At the MACE-MPA-0 (machine-learned potential) level, tetragonal W4VNb5 (P4/mmm) shows a mean atomic volume of 16.9 A^3/atom.

According to r²SCAN+rVV10, D019 Ir3W (P6_3/mmc) has a mean atomic volume of 14.4 A^3/atom. As measured, Ir3W (P63/mmc) has a volume of 14.35 Å³/atom (diffraction).